Computed values

| compound | space group | system | theory | calculated E_g [eV] | measured |
|---|---|---|---|---|---|
| BaPb3 | R-3m | (0001) surface, 22.9 Å film | hybrid DFT (HSE06) | 0.00 | bulk BaPb3 (R-3m): band gap = 0 eV (a metal, no gap) |
| AlMoTi₂ | - | (110) slab, about 14 Å thick | mBEEF | 0.00 | - |
| BeCd2O3 | Cmc21 | (110) surface, 5.0 Å film | r²SCAN+D3(BJ)-ATM | 1.48 | - |
| ordered In₀.₅Al₀.₅Se (010) | P-1, No. 2 | 15.1 Å film | hybrid DFT (HSE06) | 1.40 | - |
| TiY₈ (101) | I4/mmm, No. 139 | 8.8 Å film | optPBE-vdW | 0.00 | - |
| Ca₂B₂SiO₇ (100) | P-42₁m, No. 113 | 3.5 Å film | hybrid DFT (HSE06) | 5.53 | - |
| Ir₂RuW₃ | P4/mmm, No. 123 | - | HSE12s | 0.00 | - |
| ZrSc₂N₃ | P-3m1, No. 164 | - | hybrid DFT (HSE06) | 0.00 | - |